Computed values

- Na2NbSbO6 in R-3, R-3 order with 0% unlike pairs: DFT (PBE) mass density 4.412 g/cm3, average distance from each atom to its closest neighbor 2.039 angstrom, length of lattice vector a 5.383 angstrom, cell parameter along the c axis 32.10 angstrom
- Ag3Li3Sn2 in Pmm2, (001) plane strained biaxially by +1%: r2SCAN meta-GGA volume 18.2 Å³/atom
- BaHf2O6Sr in Imm2, +2.25% shear deformation between [100] and [010]: MACE-MPA-0 (machine-learned potential) E_strain 2.016 meV per atom, shear component of the stress tensor 1.991 GPa
- C2TaTi in R-3m, +5.4% shear deformation between [11-20] and [0001]: DFT (PBEsol) average distance from each atom to its closest neighbor 2.129 angstrom, minimum first-shell coordination distance d_min of Ti 2.118 angstrom, maximum distance from Ti to its first-shell neighbors 2.231 angstrom
- InN2Y in P4/nmm: DFT (PBE) calculated smallest direct gap 0.815 eV
- Ga4Sn3Pb in I-42m, at 0.5 GPa: DFT (PBEsol) (remark: doubtful) mean density of states in a window of roughly ±0.2 eV centred on EF 0.488 states/eV per atom
- AlBNAs in P-6m2, on the lattice of AlBNP: PBE0 calculated electronic band gap 1.51 eV
- InZrCN in P4/mmm: SevenNet-0 (machine-learned potential) volume 12.9 Å³/atom
- Cd2Zn2S3Se in P3m1, +1.5% uniaxial strain along [0001]: MACE-MPA-0 (machine-learned potential) E_strain 1.427 meV per atom, uniaxial stress (tension positive) 1.274 GPa
- Ag2HgNi in C2/m, (100) plane strained biaxially by -0.8%: DFT (PBE) maximum distance from Hg to its first-shell neighbors 3.043 angstrom, strain perpendicular to the (100) plane 1.117 %
- B4N3Sb in Imm2: DFT-LDA (remark: doubtful: it includes the strain energy of another functional's geometry) ΔEf -0.07 eV/atom
- As2Ga4PSb in Amm2, ε_[010] = -1%, uniaxial: DFT (PBE) E_strain 0.834 meV per atom, uniaxial stress (tension positive) -1.015 GPa
- Al3AsGaP3 in R3m, uniaxially strained by +3% along [0001], zero transverse strain: MACE-MPA-0+D3(BJ) (machine-learned potential) E_strain 9.686 meV per atom, uniaxial stress (tension positive) 4.891 GPa
- wurtzite mercury selenide: PBE+D3(BJ) volume 29.6 Å³/atom; vs expt.: HgSe (F-43m): volume 27.98 Å³/atom (diffraction)
- thortveitite-type yttrium disilicate, +1.12% shear deformation between [010] and [100]: DFT (PBEsol) (remark: doubtful) harmonic mean of the directional hole effective masses 2.621 m₀
- iron(III) tantalate in F222: HSE06 hybrid DFT calculated electronic band gap 3.52 eV